First-principles data

According to r2SCAN, chalcopyrite BeSnAs2 has a calculated min. direct gap of 1.206 eV.
According to PBE, zinc-blende GaN (F-43m) has a calculated min. direct gap of 1.567 eV. When it is measured, the band gap is 3.27 eV (zinc-blende, approximate value).
According to HSE06+D3(BJ), NaBiS2 (Fdd2) has a calculated min. direct gap of 1.829 eV. When NaBiS2 (alloy, Fm-3m) is measured, the band gap is 1.4 eV (nanostructure, optical absorption).
At the TASK level, MoSSe (#186) (+0.8% uniaxial strain along [1-100]) shows a calculated min. direct gap of 1.740 eV.
According to GW (G0W0@PBE), CaPbF4 (#123) has a calculated min. direct gap of 7.269 eV.
At the AM05 level, orthorhombic La2TiO5 shows a calculated min. direct gap of 3.475 eV.
At the PBE level, In2AlPAs2 (Cm) shows a calculated min. direct gap of 0.458 eV.
At the PBEsol level, Ba2ScTaO6 (#25) (+3% uniaxial strain along [100], other dimensions held) shows a calculated min. direct gap of 1.275 eV. Experimentally, unstrained Ba2ScTaO6 (Fm-3m) has a band gap of 4.66 eV (powder, diffuse reflectance).
According to HSE06@PBE, BaBiO2Br (#107) has a calculated min. direct gap of 3.711 eV.
According to PBE, ordered K0.5Na0.5ZnF3 (#225) (-1.5% uniaxial strain along [001]) has a calculated min. direct gap of 3.385 eV.
At the HSE06@PBE level, ZrGeSi2O8 (Cmm2) shows a calculated min. direct gap of 4.433 eV.
At the HSE06@PBE level, Na2In2GeS6 (#9) (-0.8% uniaxial strain along [001]) shows a calculated min. direct gap of 3.344 eV. When unstrained Na2In2GeS6 (Cc) is measured, the band gap is 3.17 eV (powder, 298 K, UV-vis diffuse reflectance).
According to HSEsol, ordered Na0.5Li0.5H (#123) (+1% biaxial strain in the (001) plane) has a calculated min. direct gap of 4.841 eV.
According to GW (G0W0@PBE), cubic perovskite MgSnO3 has a calculated min. direct gap of 3.482 eV.
According to r²SCAN+D3(BJ), BiSbSeTe2 (#160) has a calculated min. direct gap of 0.180 eV.
According to GW (G0W0@PBE), HfSnS2Se2 (C2) has a calculated min. direct gap of 2.237 eV.